DFT results

formula; space group; functional; mean atomic volume [A^3/atom]; expt.
Ta2WMoP4; P-6m2, #187; DFT (PBEsol); 14.8; -
LaY2Fe4Ni5; C2, #5; MACE-MPA-0 (machine-learned potential); 15.4; -
Mg2LaPt; Cmcm, #63; HSE06 hybrid DFT; 23.5; -
ZrSnSe4; P2/c, #13; rev-vdW-DF2; 26.1; -
Hf7ZrSi2C4; Cm; DFT (PBEsol); 15.2; -
Y6Ga6Se2S; C2/m, #12; r2SCAN meta-GGA; 21.9; -
NaHS; Pmc21, #26; DFT-LDA; 19.7; -
VWTaC3; P3m1, #156; DFT (PBEsol); 10.0; -
Mg2CdZn2Se5; Imm2, #44; DFT (PBEsol); 24.9; -
Ti2V4W3; P-3m1, #164; MACE-MPA-0 (machine-learned potential); 15.0; -
NpCuPO; P4/nmm; SevenNet-0 (machine-learned potential); 14.6; volume 14.57 Å³/atom (100 K, diffraction)
ZnCdSn2O6; R3, #146; B1WC; 11.7; -
Ag8InGa2; Cm, #8; MACE-MPA-0 (machine-learned potential); 18.1; -
Ti6C2N; P42/mnm, #136; HSE06 hybrid DFT; 12.6; -
MgZnO2; P3m1, #156; HSE06 hybrid DFT; 11.9; -
Pt4Ag; I4/m, #87; MACE-MPA-0 (machine-learned potential); 15.9; -